Calculated properties

[HSE06] orthorhombic Cu4 Ge1 Hg2 Sn1 Te8 [#38]: calculated band gap = 0.23 eV
[r2SCAN] rhombohedral Lu2Se3 (lutetium(III) selenide) [#148]: density = 7.007 g/cm³, mean distance to the nearest neighbour = 2.774 Å, lattice constant a = 6.971 Å, lattice constant c = 19.83 Å, mean distance from the Lu site to its 6 nearest neighbours = 2.812 Å
[evGW@r2SCAN] tetragonal Al1 Hf1 O6 Ta1 [#102]: calculated band gap = 5.20 eV
[PBEsol] orthorhombic Al6 Nb1 Ti1 [#67], at 8 GPa (remark: doubtful): refractive index at 589 nm = 4.380
[HISS] monoclinic Li1 Nb13 O33 [#12], +1.5% [100]/[010] shear strain (remark: doubtful: the cells may differ in a second way, such as a distortion that only some of them made, so their differences needn't come from the stated change): electron effective mass = 0.86 electron masses
[LDA] orthorhombic Ru1 Si1 Zr1 [#44] (remark: doubtful: it includes the strain energy of another functional's geometry): energy relative to the Pnma structure = 247.0 meV/atom
[r2SCAN] monoclinic Fe1 K1 Se2 [#15], -0.75% isotropic strain within the (001) plane: hole mass (harmonic mean over directions) = 1.036 m_e, largest spin moment on one atom = 3.371 μB, energy relative to the unstrained cell = 0.457 meV/atom, mean in-plane stress, positive in tension = -0.284 GPa; vs measured: unstrained Fe1 K1 Se2 (C2/c): ordered moment 3 μB (powder, for Fe, neutron diffraction)
[r2SCAN+D3(BJ)] monoclinic Pt3 Se8 Ta1 [#12], uniaxial strain ε = -1.6% along [001]: longest distance from Ta to its first shell of neighbours = 2.609 Å, mean transverse strain = 0.676 %
[PET-OMat-S (machine-learned potential)] orthorhombic Al5 Ge1 Mn6 [#65]: volume = 12.6 Å³ per atom
[SevenNet-0 (machine-learned potential)] TiNbCo2Si4 [P-4m2]: lowest optical phonon at the zone centre (negative if imaginary) = 69.84 cm⁻¹
[PBEsol] orthorhombic Ir1 La8 Ru1 Zn6 [#65], at 2 GPa: density of states within about 0.4 eV of the Fermi level = 0.771 states/eV per atom
[SevenNet-l3i5 (machine-learned potential)] tetragonal O8 S1 Te1 Zn2 [#115]: formation energy = -1.10 eV per atom
[LDA] hexagonal Sc1 V2 [#191], (0001)-plane biaxial strain: +3%, cell clamped out of plane: density of states within about 0.2 eV of the Fermi level = 1.123 states/eV per atom, mean Fermi velocity = 2.583 10⁵ m/s, energy relative to the unstrained cell = 26.02 meV/atom, mean in-plane stress, positive in tension = 8.533 GPa
[PBEsol] tetragonal Hf4 Ni1 Ta5 [#123]: lowest optical phonon at the zone centre (negative if imaginary) = 28.15 cm⁻¹
[AM05] rhombohedral I6 In2 La1 Na1 [#146], uniaxial strain ε = -4.5% along [0001]: hole mass (harmonic mean over directions) = 1.611 m_e
[PBEsol] BaSrHfS4 [Cmmm] (remark: doubtful): mean electronic relative permittivity = 7.373, long-wavelength refractive index (mean over directions) = 2.715
[HSE06] MgPb3S4 [C2/m], +2% biaxial strain in the (001) plane: calculated band gap = 1.50 eV
[HSE06+D3] orthorhombic CS2 (carbon disulfide) [#60], at 2 GPa: volume = 23.2 Å³ per atom
[r2SCAN] hexagonal Sn1 V1 [#191], (10-10)-plane biaxial strain: +2%, cell clamped out of plane: mean distance to the nearest neighbour = 2.769 Å, shortest distance from V to its first shell of neighbours = 2.733 Å, longest distance from V to its first shell of neighbours = 2.843 Å
[PBEsol] orthorhombic Co5 Si1 [#65]: volume = 10.3 Å³ per atom
[LDA] A15 Mo3Al [#223], uniaxial strain ε = +2% along [111]: volume = 14.9 Å³ per atom
[rSCAN] orthorhombic Hf5 Pd1 [#65] (remark: doubtful: it includes the strain energy of another functional's geometry): formation energy = -0.15 eV per atom
[HSE12s] orthorhombic Ag3 Ni5 [#65] (remark: doubtful: it relaxed to a cell whose proportions differ from the given one's by over 8%): calculated band gap = 0.00 eV
[LDA] trigonal Ag1 Al5 Cu1 Pt1 [#156]: density of states within about 0.2 eV of the Fermi level = 0.270 states/eV per atom
[r2SCAN] ScIr2Al [Fm-3m]: density = 12.67 g/cm³, mean distance to the nearest neighbour = 2.688 Å, lattice constant a = 6.208 Å, mean distance from the Al site to its 8 nearest neighbours = 2.688 Å
[BEEF-vdW] tetragonal Au2 Ni1 Sn1 [#129]: calculated band gap = 0.00 eV
[MACE-MPA-0 (machine-learned potential)] orthorhombic Fe1 Ge1 Mn4 [#65]: shear modulus (Hill average) = 74.11 GPa, Young's modulus (Hill average) = 196.4 GPa, Poisson's ratio (Hill average) = 0.325, longitudinal speed of sound in a polycrystal = 5.821 km/s, transverse speed of sound in a polycrystal = 2.962 km/s, elastic Debye temperature = 439.0 K
[r2SCAN] orthorhombic Au1 Cs1 O1 [#63] (remark: doubtful: two programs disagree under PBEsol): electron effective mass = 0.92 electron masses
[HSE06] orthorhombic Al3 Co1 Hf1 Ni2 Zr2 [#38], +1% isotropic strain within the (001) plane: density of states within about 0.2 eV of the Fermi level = 0.467 states/eV per atom, energy relative to the unstrained cell = 1.965 meV/atom, mean in-plane stress, positive in tension = 2.049 GPa
[r2SCAN] tetragonal Nb1 Pd8 Ti1 [#83], at 4 GPa: change in volume = -1.938 %
[HSE06] rhombohedral Ba1 Mg1 O8 S1 Se1 [#146]: volume = 13.5 Å³ per atom
[r2SCAN] orthorhombic Au4 Hf1 Sc1 Si2 [#38], lattice parameters set to ScHfPt4Si2 values: bulk modulus = 229 GPa